Computed values

PBEsol run on rhombohedral Ga4 In1 P2 Sb3 (R3m), (11-20)-oriented surface, t_film = 8.4 Å finished: calculated smallest direct gap = 1.031 eV
HSE06 run on tetragonal Pd2 Y3 Zn1 (P4/mmm), Li_{Pd} defect, 1 out of 8 (remark: doubtful: it includes the strain energy of another functional's geometry) finished: substitution energy = 1.99 eV
HISS run on Pt2Ni2Cu5Al (C2), (100) surface, 8.4 Å film finished: density of states within about 0.2 eV of the Fermi level = 0.306 states/eV per atom
PBEsol run on orthorhombic Ga1 In1 N1 Sb1 (Pmn2₁) finished: density of states within about 0.2 eV of the Fermi level = 0.198 states/eV per atom, shear modulus (Hill average) = 30.45 GPa, Young's modulus (Hill average) = 80.65 GPa, Poisson's ratio (Hill average) = 0.324, longitudinal speed of sound in a polycrystal = 4.291 km/s, transverse speed of sound in a polycrystal = 2.189 km/s
HSE12 run on cubic Co3 Sn7 (Im-3m) finished: density of states within about 0.4 eV of the Fermi level = 0.253 states/eV per atom
PBEsol run on U3O8 (P-62m), Hf substituting for U, 11.1% Hf finished: net spin moment of the cell = 4 μB, largest spin moment on one atom = 0.448 μB
r2SCAN run on Bi4SO3Te2 (C222) finished: density = 8.752 g/cm³, mean distance to the nearest neighbour = 2.590 Å, lattice constant a = 5.868 Å, lattice constant b = 12.90 Å, lattice constant c = 5.871 Å, mean distance from O to its 4 nearest neighbours = 2.408 Å
PET-OMat-S (machine-learned potential) run on Ti3Au4Al (I4/mmm) finished: bulk modulus = 131 GPa
PBEsol run on monoclinic Bi1 Sc6 Se3 (P2₁/m), (010)-oriented surface, t_film = 5.8 Å finished: work function = 3.45 eV
HSE06 run on wolframite-type GaTaO₄, C_{O} defect (next to 2 Ga and 1 Ta), 12.5% C substitution finished: lattice constant a = 4.543 Å, lattice constant b = 5.782 Å, lattice constant c = 5.118 Å, mean distance from the doped site to its 3 nearest neighbours = 1.857 Å, change in volume per atom = 5.277 %
optPBE-vdW run on monoclinic Ni1 Si6 W9 (C2), neutral v_{Si} defect (next to 2 Si and 8 W), calculated in a cell of 32 atoms finished: density of states within about 0.4 eV of the Fermi level = 0.494 states/eV per atom
PBEsol+DMFT run on cubic Hf2 Mo1 Pd1 (Fm-3m), (110)-oriented surface, t_film = 4.6 Å finished: calculated band gap = 0.00 eV
r2SCAN run on tetragonal Hf3 Mn4 Ta1 (P4/mmm), Bi_{Ta} defect, 1 out of 4 finished: spin polarisation near the Fermi level = -71.18 %, largest spin moment on one atom = 1.142 μB
PBEsol run on rhombohedral Ti3 W4 (R-3m), (0001)-oriented surface, t_film = 12.7 Å finished: surface energy = 3.36 J/m²
HSE12s run on monoclinic Hf1 S4 Se2 Sn2 (C2/m) finished: calculated band gap = 1.26 eV
LDA run on Ba1 Cd1, (110) thin film, approximately 9 Å thick finished: density of states within about 0.2 eV of the Fermi level = 0.946 states/eV per atom
HISS run on tetragonal Sc1 Te1 Zr1 (P4/nmm), Hf_{Sc} defect, 1 out of 8 finished: density of states within about 0.4 eV of the Fermi level = 0.487 states/eV per atom
PBEsol run on tetragonal Co1 Pt1 W2 (I4/mmm), (100)-oriented surface, t_film = 3.8 Å finished: density of states within about 0.2 eV of the Fermi level = 1.021 states/eV per atom
LDA run on orthorhombic Au1 Cu1 Ir1 Ni5 (Immm) (remark: doubtful: the smearing may have much effect on the result) finished: net magnetic moment = 0.05 μB per atom
r2SCAN run on tetragonal Hf1 In3 Sc2 (P4/mmm), (110)-oriented surface, t_film = 8.9 Å finished: surface energy = 1.13 J/m²
AK13 run on monoclinic Nb2 O7 Sn2 (C2/m), Ga_{Sn} defect, 25% Ga substitution finished: calculated widest gap near the Fermi level = 1.920 eV, calculated gap between filled and empty levels = 1.920 eV [experimental value: undoped Nb2 O7 Sn2 (Fd-3m): band gap = 2.3 eV (powder, diffuse reflectance absorption edge)]
optB88-vdW run on SnO2 (P-3m1), sheet, 1 layer finished: mean electron effective mass = 0.36 electron masses
HSE06 run on orthorhombic Ca2 Ir1 Ni4 Sb3 (C222) finished: density of states within about 0.4 eV of the Fermi level = 0.595 states/eV per atom
HSE06 run on orthorhombic Bi1 Sc3 Te2 (Immm), (001)-oriented surface, t_film = 12.4 Å (remark: doubtful: it includes the strain energy of another functional's geometry) finished: surface energy = 0.68 J/m²